First-principles data

AgCo (P6̄m2) by GGA-PBE -> volume 14.5 Å³ per atom
C₄GeSi₃Zr₂ (P3m1) by GGA-PBE -> density of states within about 0.2 eV of the Fermi level 0.172 states/eV per atom
B2 MgPd by GGA-PBEsol -> density of states within about 0.2 eV of the Fermi level 0.411 states/eV per atom
CuPt-ordered As₂GaIn (R3m) by GGA-PBE -> bulk modulus 53 GPa
matlockite (ClFPb) by WC -> mean electron effective mass 0.45 electron masses
Fe₄Se₃Te (Pmm2), +1% biaxial strain in the (001) plane by GGA-PBEsol -> lattice constant a 3.838 Å, lattice constant b 4.957 Å, lattice constant c 6.541 Å, density 7.845 g/cm³, mean distance to the nearest neighbour 2.455 Å, shortest distance from Fe to its first shell of neighbours 2.398 Å
Hg7ZnSe3Te5 (R3m), +2.25% biaxial strain in the (0001) plane by PET-OMAD-S (machine-learned potential) -> energy relative to the unstrained cell 7.262 meV/atom, mean in-plane stress, positive in tension 1.616 GPa
GeS₄Sb₂ (R3m) by LDA -> calculated band gap 0.23 eV
WSi₂ (tungsten silicide) (P6/mmm) by LAK -> calculated band gap 0.00 eV [expt.: WSi2 (hexagonal, P6222): band gap = 0.4 eV (film, from temperature dependence of resistivity, resistivity versus temperature)]
cubic boron monoarsenide, +1% biaxial strain in the (001) plane, other dimensions held by GW (G0W0 from PBE) -> calculated smallest direct gap 3.936 eV [expt.: unstrained BAs (zinc blende, F-43m): smallest direct gap = 4.12 eV (300 K, spectroscopic ellipsometry)]
TaTi4C5 (R-3m), +1.5% biaxial strain in the (0001) plane, other dimensions held by GGA-PBEsol -> density of states within about 0.2 eV of the Fermi level 0.220 states/eV per atom, energy relative to the unstrained cell 9.356 meV/atom, mean in-plane stress, positive in tension 9.699 GPa
Hf₂YZr (Pmm2) by SevenNet-0 (machine-learned potential) -> formation energy 0.12 eV per atom
BaBiSr (Imm2), -2.4% biaxial strain in the (100) plane by GGA-PBE -> energy relative to the unstrained cell 10.53 meV/atom, mean in-plane stress, positive in tension -1.590 GPa
CdO₆Si₂Zn (R3), +3% uniaxial strain along [1-100] by GGA-PBEsol -> energy relative to the unstrained cell 7.508 meV/atom, uniaxial stress, positive in tension 8.431 GPa
Co₃Fe₂Ni₃ (Pmmm) by rev-vdW-DF2 -> net magnetic moment 1.48 μB per atom
double perovskite CoLu₂MnO₆ by PBE+U -> lattice constant a 5.185 Å, lattice constant b 5.556 Å, lattice constant c 9.075 Å, β of the conventional cell 124.2 ° [expt.: a = 5.16, b = 5.542 Å (295 K, neutron powder diffraction, on the paper's own axes)]